Calculated properties

Formula & Symmetry & System & measured & Functional & Remark & Result \\
\hline
trigonal Pb2SnSe2Te & No. 164 & - & - & r2SCAN & - & unit cell dimension a 4.415 Å; lattice parameter c 10.81 Å; ρ 7.447 g/cc; average nearest-neighbour interatomic distance 3.092 Å; shortest Te nearest-neighbour distance 3.232 Å; distance from Te to its farthest first-shell neighbor 3.232 Å \\
tetragonal Fr2MnI2Cl4 & No. 139 & +0.5% isotropic strain within the (001) plane & - & PBEsol & - & total magnetic moment per atom 0.33 Bohr magnetons per atom \\
Cd5OTe4 & I-4m2 & - & - & r2SCAN+D3(BJ) & - & calculated direct gap Eg,dir 0.974 eV \\
trigonal B2Al4P5As & No. 156 & - & - & HSE06 & - & unit cell dimension a 3.669 Å; lattice parameter c 18.41 Å; ρ 2.780 g/cc; average nearest-neighbour interatomic distance 2.196 Å; shortest P nearest-neighbour distance 1.971 Å; distance from P to its farthest first-shell neighbor 2.372 Å \\
monoclinic Be2Ge2P3Bi & No. 5 & - & - & optB86b-vdW & - & ΔEf -0.11 eV per atom \\
4Hb-TaS2 & P63/mmc & -1% biaxial strain in the (0001) plane & unstrained TaS2 (Fmm2): volume = 35.06 Å³/atom (diffraction) & r2SCAN+D3(BJ)-ATM & - & volume per atom 19.1 Å^3/atom \\
WZnAl2 & I-4m2 & - & - & PBEsol & - & N(E) within ~0.2 eV of EF 0.142 states/eV per atom; shear modulus (VRH average) 109.9 GPa; E_VRH 267.9 GPa; C11 273.7 GPa; C12 136.3 GPa; C13 75.51 GPa \\
orthorhombic SrIr2Ge2 & No. 69 & - & - & r2SCAN+SOC & - & volume per atom 19.0 Å^3/atom \\
eta-Ti3N2 & - & - & - & SOGGA & - & ΔEf -1.67 eV per atom \\
rhombohedral In2Ga2P3Sb & No. 160 & - & - & PET-OMAD-S (machine-learned potential) & - & shear modulus (VRH average) 31.16 GPa; E_VRH 80.12 GPa; C11 107.9 GPa; C12 40.37 GPa; C13 35.39 GPa; C33 122.7 GPa \\
orthorhombic SnPbSi2O8 & No. 65 & - & - & PET-OMat-S (machine-learned potential) & - & lowest ω_opt(Γ) (< 0 if imaginary) 76.38 1/cm; isotropic average of the lattice thermal conductivity tensor at 300 K 7.782 W/m-K; mean κ_lat of the monoisotopic crystal at T = 300 K 7.884 W/m-K \\
orthorhombic SnAs3 & No. 25 & - & - & PBEsol & without LO-TO splitting & highest optical phonon frequency at Γ 189 1/cm \\
chalcopyrite cadmium germanium diarsenide & - & - & highest zone-centre phonon = 273.7 cm⁻¹ (room-temperature micro-Raman) & PET-MAD-S 1.6 (machine-learned potential) & without LO-TO splitting & highest optical phonon frequency at Γ 259 1/cm \\
monoclinic Be2Cd2ZnHgS6 & No. 8 & - & - & r2SCAN & - & ΔEf -0.77 eV per atom \\
rhombohedral elemental selenium & No. 148 & at 6 gigapascals & Se (R-3) at ambient pressure: volume = 27.51 Å³/atom (diffraction) & PET-MAD-S 1.6+D3(BJ) (machine-learned potential) & - & volume per atom 22.1 Å^3/atom \\
trigonal Zr2S3Te & No. 156 & -1% isotropic strain within the (0001) plane & - & r2SCAN+rVV10 & - & (0001) out-of-plane strain 0.504 % \\
orthorhombic TaAu & No. 67 & at 20 gigapascals & - & HSE06 & without LO-TO splitting & highest optical phonon frequency at Γ 218 1/cm \\
Pt5Au & P4/mmm & - & - & r2SCAN+rVV10 & - & volume per atom 15.4 Å^3/atom \\
Cs3AuI2 & I4/mmm & - & - & LDA & - & C13 2.24 GPa; C33 34.50 GPa; C44 1.93 GPa; Poisson's ratio from the Hill-averaged bulk and shear moduli 0.323; aggregate compressional wave velocity VP 2.028 km/s; isotropic aggregate VS 1.038 km/s \\
Sm2ZnAl & Cmmm & - & - & PBEsol & - & volume per atom 24.2 Å^3/atom \\
α-WSnO4 & - & - & volume = 13.65 Å³/atom (diffraction) & PBEsol & - & volume per atom 13.6 Å^3/atom \\
monoclinic Zn4SbPN6 & No. 8 & - & - & DD-r2SCANH & - & calculated band-gap energy 3.02 eV \\
TaPt2 & Immm & +3.6% shear strain between [100] and [010] & - & PBEsol & - & N(E) within ~0.2 eV of EF 0.509 states/eV per atom; avg. Fermi velocity vF 6.202 10⁵ m/s; energy difference ΔE with respect to the unstrained lattice 10.30 meV atom⁻¹; shear component of the stress tensor 5.897 GPa \\
orthorhombic YCuHfS4 & No. 74 & - & - & PET-OMAD-S (machine-learned potential) & - & ΔEf -1.50 eV per atom \\